{"compound": "Mn2CoNi", "space_group": "P2/m", "system": "+2.4% biaxial strain in the (001) plane", "method": "MEAM (force field)", "energy difference ΔE with respect to the unstrained lattice [meV/atom]": 11.25, "avg. in-plane stress (+ = tension) [GPa]": 6.123}
{"compound": "PbGeP2", "space_group": "I-42d", "method": "DFT (PBEsol)", "average volume per atom [Å³/atom]": 23.0}
{"compound": "ScGe2SbTe5", "space_group": "P3m1", "system": "+3% shear strain between [1-100] and [0001]", "method": "r2SCANh", "computed minimum direct band gap [eV]": 0.753}
{"compound": "Be3MgO4", "space_group": "I-42m", "method": "DFT (r2SCAN)", "remark": "doubtful", "reciprocal of the direction-averaged inverse hole effective mass [m0]": 1.127}
{"compound": "M'-YTaO4", "system": "+2% biaxial strain in the (010) plane", "method": "DFT (PBE)", "remark": "doubtful: the result may have an error that comes from the set-up or the analysis", "CBM effective mass [m0]": 1.81}
{"compound": "K3Sb2Cl9", "space_group": "P321", "system": "-1.5% biaxial strain in the (0001) plane", "method": "DFT (r2SCAN)", "CBM effective mass [m0]": 0.97}
{"compound": "BiSbSTe2", "space_group": "Pm", "system": "+0.75% biaxial strain in the (001) plane", "method": "B3LYP", "computed minimum direct band gap [eV]": 1.093}
{"compound": "ordered Mg0.5Zn0.5O", "space_group": "I41/amd", "method": "MACE-MPA-0 (machine-learned potential)", "heat of formation [eV/atom]": -2.14}
{"compound": "Ga4Sb3N", "space_group": "P-43m", "method": "DFT (r2SCAN)", "average volume per atom [Å³/atom]": 23.6}
{"compound": "Pd", "space_group": "Fm-3m", "method": "DFT (PBE)", "average volume per atom [Å³/atom]": 15.3, "experimental value": "volume = 14.75 Å³/atom (diffraction)"}
{"compound": "Zr2Nb3C2N3", "space_group": "R3m", "system": "+2% biaxial strain in the (11-20) plane", "method": "DFT (PBEsol)", "computed E_g [eV]": 0.00}
{"compound": "SrCaPbTiO6", "space_group": "I-4", "system": "-1.5% biaxial strain in the (001) plane", "method": "DFT (r2SCAN)", "computed minimum direct band gap [eV]": 2.297}
{"compound": "AsS", "space_group": "Fm-3m", "method": "MACE-MPA-0 (machine-learned potential)", "bulk modulus B [GPa]": 75, "experimental value": "AsS (P21/c): bulk modulus = 8.1 GPa (energy-dispersive X-ray diffraction)"}
{"compound": "B2NP", "space_group": "R3m", "system": "-1% biaxial strain in the (0001) plane", "method": "DFT (PBE)", "lowest zone-centre optic mode frequency (negative when imaginary) [1/cm]": 302.0}
{"compound": "ScCu2InO4", "space_group": "C2/m", "system": "-4.5% biaxial strain in the (010) plane, other dimensions held", "method": "SevenNet-l3i5 (machine-learned potential)", "energy difference ΔE with respect to the unstrained lattice [meV/atom]": 68.47, "avg. in-plane stress (+ = tension) [GPa]": -19.71}
{"compound": "AlBN2", "space_group": "P-6m2", "system": "at 0.5 GPa", "method": "PBE+D3(BJ)", "length of lattice vector a [Å]": 2.867, "volumetric mass density [g/cm^3]": 2.284, "⟨d_NN⟩ [Å]": 1.655, "minimum first-shell coordination distance d_min of Al [Å]": 1.655, "distance from aluminum to the furthest atom in its first coordination sphere [Å]": 1.655, "ΔV/V [%]": -2.014}
{"compound": "Cd5HgS5Se", "space_group": "P3m1", "system": "at 0.5 GPa", "method": "DFT (r2SCAN)", "length of lattice vector a [Å]": 4.187, "c [Å]": 20.43, "volumetric mass density [g/cm^3]": 5.364, "⟨d_NN⟩ [Å]": 2.551}
{"compound": "Sr2MnReO6", "space_group": "Fm-3m", "method": "vdW-DF-C09", "remark": "doubtful", "near-Fermi-level density of states (DOS, window half-width ≈ 0.2 eV) [states/eV per atom]": 0.364, "DOS spin polarization near E_F [%]": -13.03, "maximum local spin moment [μ_B]": 2.871}
{"compound": "FeCoB2", "space_group": "Pmn21", "system": "-1.5% biaxial strain in the (010) plane", "method": "DFT (PBE)", "computed E_g [eV]": 0.00}
{"compound": "CuCoNi2Al4", "space_group": "Pmmm", "method": "PET-OMat-S (machine-learned potential)", "heat of formation [eV/atom]": -0.53}
{"compound": "ordered ZnSe0.5Te0.5", "space_group": "P3m1", "system": "at 2 GPa", "method": "MACE-MPA-0 (machine-learned potential)", "lowest zone-centre optic mode frequency (negative when imaginary) [1/cm]": 42.91}
{"compound": "AgBiO2", "space_group": "P4mm", "method": "SevenNet-l3i5+D3(BJ) (machine-learned potential)", "lowest zone-centre optic mode frequency (negative when imaginary) [1/cm]": 89.55}
{"compound": "NbRu", "space_group": "P4/mmm", "method": "DFT (PBEsol)", "average volume per atom [Å³/atom]": 15.4, "experimental value": "volume = 15.88 Å³/atom (diffraction)"}
{"compound": "ordered Sn0.75Ge0.25Te", "system": "sheet", "method": "DFT (PBE)", "remark": "doubtful", "electron affinity χ [eV]": 3.71}
{"compound": "ordered Hf0.5Zr0.5SnS4", "space_group": "C2/m", "system": "-0.5% uniaxial strain along [010]", "method": "DFT (PBE)", "average volume per atom [Å³/atom]": 24.2}
{"compound": "Zn2InAlO5", "space_group": "P63/mmc", "method": "DFT (PBEsol)", "heat of formation [eV/atom]": -1.99}
{"compound": "ordered CdSe0.5Te0.5", "space_group": "P-4m2", "system": "+2% biaxial strain in the (001) plane", "method": "PET-MAD-S 1.6 (machine-learned potential)", "energy difference ΔE with respect to the unstrained lattice [meV/atom]": 2.581, "avg. in-plane stress (+ = tension) [GPa]": 0.659}
{"compound": "Ti4NbN5", "space_group": "I4/m", "method": "GFN1-xTB (tight binding)", "lowest zone-centre optic mode frequency (negative when imaginary) [1/cm]": 149.2}
{"compound": "Nb2TiVO8", "space_group": "Cm", "system": "+1.5% uniaxial strain along [010]", "method": "DFT (PBEsol)", "distance from vanadium to the furthest atom in its first coordination sphere [Å]": 2.182, "average transverse strain [%]": -0.604}
{"compound": "AlB2-type TiB2", "space_group": "P6/mmm", "method": "DFT (PBE)", "lowest zone-centre optic mode frequency (negative when imaginary) [1/cm]": 510.2}
{"compound": "Ba2AlTaO6", "space_group": "Fm-3m", "system": "started as R-3", "method": "DFT (LDA)", "G_VRH [GPa]": 112.6, "Young's modulus (Voigt–Reuss–Hill average) [GPa]": 282.4, "single-crystal elastic constant C11 [GPa]": 301.2, "single-crystal elastic constant C12 [GPa]": 136.0, "single-crystal elastic constant C44 [GPa]": 138.6}
{"compound": "ordered In0.5Al0.5P", "space_group": "P-4m2", "system": "+2% biaxial strain in the (001) plane", "method": "DFT (PBEsol)", "length of lattice vector a [Å]": 4.091, "c [Å]": 11.08, "volumetric mass density [g/cm^3]": 3.650, "⟨d_NN⟩ [Å]": 2.452, "minimum first-shell coordination distance d_min of Al [Å]": 2.402, "distance from aluminum to the furthest atom in its first coordination sphere [Å]": 2.412}